Simulation summary

ordered Si0.5Ge0.5 in Pmm2; Tersoff (force field); Debye temperature (elastic) 448.7 K
WMoS3O in P1; CHGNet 0.3.0 (machine-learned potential); Debye temperature (elastic) 307.6 K
CsCl-type VFe; GGA-PBEsol; Debye temperature (elastic) 420.9 K
CuMgS2 in P-4m2; DFT-LDA; Debye temperature (elastic) 204.7 K
Mg3Zn2CdSe6 in P31m; GGA-PBEsol; Debye temperature (elastic) 229.8 K
cubic perovskite barium zirconate; r²SCAN; Debye temperature (elastic) 543.1 K [expt.: Debye temperature = 544 K (from elastic constants, ultrasonic pulse echo)]
HfMoN2 in P-6m2; GGA-PBE; Debye temperature (elastic) 588.4 K
MnSe (manganese selenide) in Fm-3m; GGA-PBE (remark: not the ground state); Debye temperature (elastic) 297.4 K [expt.: Debye temperature = 360 K (cubic)]
rock-salt zinc oxide in Fm-3m; SevenNet-l3i5+D3(BJ) (machine-learned potential); Debye temperature (elastic) 484.7 K [expt.: ZnO (wurtzite, P63mc): Debye temperature = 416 K (calorimetric, low-temperature limit)]
ordered Ga0.25In0.75Sb in Amm2; r²SCAN; Debye temperature (elastic) 212.6 K
chalcopyrite ZnGeP2 in I-42d; GGA-PBE; Debye temperature (elastic) 418.8 K [expt.: Debye temperature = 428 K (chalcopyrite, calorimetric, 0 K value, low-temperature specific heat)]
Hf3ZrTi2N6 in P-1; GGA-PBEsol (remark: doubtful: it relaxed to a cell whose proportions differ from the given one's by over 8%); Debye temperature (elastic) 609.3 K